{"compound": "CdTe", "system": "Sb_{Te} defect, on 1 of 16 sublattice sites", "method": "PBE+rVV10L", "remark": "doubtful: it includes the strain energy of another functional's geometry", "energy of substitution [eV]": 1.51}
{"compound": "trigonal MgGeN2", "space_group": "P3m1", "method": "DFT (PBE)", "second-order elastic constant C44 [GPa]": 54.70}
{"compound": "monoclinic NbMoSe4", "space_group": "Cm", "system": "isolated sheet, 1-layer slab", "method": "PBE+D3(BJ)", "mean NN distance [Å]": 2.552, "z_max − z_min of the atomic positions [Å]": 3.385, "unit cell dimension a [Å]": 3.361, "b-axis lattice constant [Å]": 5.822}
{"compound": "cuprite (Cu2O)", "system": "(1 1 1) face, 9.8 Å thick film", "method": "vdW-DF-cx", "VBM depth below vacuum [eV]": 4.93, "experiment": "ionisation energy = 5.78 eV ((111) face, 90 K, 6 eV laser photoemission)"}
{"compound": "(1 1 1)-oriented cubic MoCo3 surface", "space_group": "Pm-3m", "system": "6.1 Å thick film", "method": "EAM (force field)", "E_surf [J/m2]": 1.84}
{"compound": "(11-20)-oriented wurtzite BN surface", "system": "11.5 Å thick film", "method": "non-SCC DFTB+LJ (tight binding)", "E_surf [J/m2]": 1.49}
{"compound": "trigonal ScAgP2S6", "space_group": "P-31c", "method": "PBE+D3(BJ)", "orientationally averaged effective hole mass (harmonic average) [m₀]": 1.620}
{"compound": "(1 1 0)-oriented rocksalt SrS surface", "system": "4.2 Å thick film", "method": "DFT (PBE)", "E_surf [J/m2]": 0.67}